{"formula": "Ba6Fe8S15", "sg": "I4/m", "measured": "volume 23.01 Å³/atom (diffraction)", "xc": "r2SCAN", "mean atomic volume [Å³ per atom]": 23.4}
{"formula": "MgMnO3 ilmenite", "xc": "r2SCAN+U", "mean atomic volume [Å³ per atom]": 9.7}
{"formula": "barium tin oxide (BaSn2O3)", "sg": "C2, monoclinic", "xc": "r2SCAN", "mean atomic volume [Å³ per atom]": 21.3}
{"formula": "magnesium molybdenum fluoride (MgMoF6)", "sg": "R-3, rhombohedral", "xc": "r2SCAN+U", "mean atomic volume [Å³ per atom]": 13.3}
{"formula": "Mn2Fe(CN)6", "sg": "P-31m, trigonal", "xc": "r2SCAN", "mean atomic volume [Å³ per atom]": 13.3}
{"formula": "MnCr(PO4)2", "sg": "P21/m, monoclinic", "xc": "r2SCAN+U", "mean atomic volume [Å³ per atom]": 11.0}
{"formula": "KCoPO4·H2O", "sg": "Pc, monoclinic", "xc": "r2SCAN+U", "mean atomic volume [Å³ per atom]": 11.0}
{"formula": "lanthanum manganese indium sulfide (La3MnInS7)", "sg": "P63, hexagonal", "xc": "r2SCAN", "mean atomic volume [Å³ per atom]": 23.9}
{"formula": "SrLuCuS3", "sg": "Cmcm", "measured": "volume 21.15 Å³/atom (298 K, diffraction)", "xc": "r2SCAN", "mean atomic volume [Å³ per atom]": 21.1}
{"formula": "Ca3SiO", "sg": "Imma, orthorhombic", "measured": "Ca3SiO (Pnma): volume 20.98 Å³/atom (diffraction)", "xc": "r2SCAN", "mean atomic volume [Å³ per atom]": 20.8}
{"formula": "As2Te2S", "sg": "R-3m, rhombohedral", "xc": "r2SCAN+rVV10", "mean atomic volume [Å³ per atom]": 25.6}
{"formula": "calcium silver arsenide (CaAgAs)", "sg": "P-62m, hexagonal", "measured": "volume 21.32 Å³/atom (diffraction)", "xc": "r2SCAN", "mean atomic volume [Å³ per atom]": 21.4}
{"formula": "Cu2MgSnTe4", "sg": "P-42m", "xc": "r2SCAN+rVV10", "mean atomic volume [Å³ per atom]": 29.5}
{"formula": "CsAlSiO4", "sg": "Pna21", "measured": "volume 16.22 Å³/atom (diffraction)", "xc": "r2SCAN", "mean atomic volume [Å³ per atom]": 16.4}
{"formula": "BiU2N2", "sg": "I4/mmm", "measured": "volume 19.37 Å³/atom (diffraction)", "xc": "r2SCAN", "mean atomic volume [Å³ per atom]": 19.5}
{"formula": "In3Te2Se", "sg": "I4/mmm, tetragonal", "xc": "r2SCAN+rVV10", "mean atomic volume [Å³ per atom]": 28.1}
{"formula": "Tl4SiS4", "sg": "Cc, monoclinic", "xc": "r2SCAN+rVV10", "mean atomic volume [Å³ per atom]": 26.9}
{"formula": "lanthanum tantalum oxide (La3TaO7)", "sg": "Cmmm, orthorhombic", "xc": "r2SCAN", "mean atomic volume [Å³ per atom]": 15.4}
{"formula": "Ba2OBr2", "sg": "Ibam, orthorhombic", "xc": "r2SCAN+rVV10", "mean atomic volume [Å³ per atom]": 30.9}
{"formula": "high-temperature Y(BH4)3", "xc": "r2SCAN", "mean atomic volume [Å³ per atom]": 10.4}
{"formula": "Sr2InSbO6", "sg": "P21/c", "xc": "r2SCAN", "mean atomic volume [Å³ per atom]": 13.4}
{"formula": "Nd2O2Te", "sg": "I4/mmm", "measured": "volume 20.75 Å³/atom (diffraction)", "xc": "r2SCAN", "mean atomic volume [Å³ per atom]": 21.4}
{"formula": "Zn2In2O5", "sg": "R3m", "xc": "r2SCAN", "mean atomic volume [Å³ per atom]": 12.9}
{"formula": "Cu3AsO4", "sg": "I-42m, tetragonal", "xc": "r2SCAN", "mean atomic volume [Å³ per atom]": 12.0}
{"formula": "BaHI", "sg": "P4/nmm, tetragonal", "measured": "volume 28.73 Å³/atom (diffraction)", "xc": "r2SCAN+rVV10", "mean atomic volume [Å³ per atom]": 28.5}
{"formula": "strontium manganese oxide (Sr2Mn2O5)", "sg": "Pbam, orthorhombic", "measured": "volume 12.58 Å³/atom (diffraction)", "xc": "r2SCAN+U", "mean atomic volume [Å³ per atom]": 12.6}
{"formula": "PrRu2P2", "sg": "I4/mmm", "xc": "r2SCAN", "mean atomic volume [Å³ per atom]": 17.3}
{"formula": "C9H18S2Te", "sg": "P21, monoclinic", "xc": "r2SCAN+rVV10", "mean atomic volume [Å³ per atom]": 9.5}
{"formula": "strontium zinc sulfide (Sr2ZnS3)", "sg": "Pnma, orthorhombic", "xc": "r2SCAN", "mean atomic volume [Å³ per atom]": 23.6}
{"formula": "palladium iridium fluoride (PdIr2F9)", "sg": "P321, trigonal", "xc": "r2SCAN", "mean atomic volume [Å³ per atom]": 13.6}
{"formula": "barium manganese rhenium oxide (Ba2MnReO6)", "sg": "Fm-3m, cubic", "xc": "r2SCAN", "mean atomic volume [Å³ per atom]": 13.6}
{"formula": "GeTe2", "sg": "I-42d", "xc": "r2SCAN+rVV10", "mean atomic volume [Å³ per atom]": 33.8}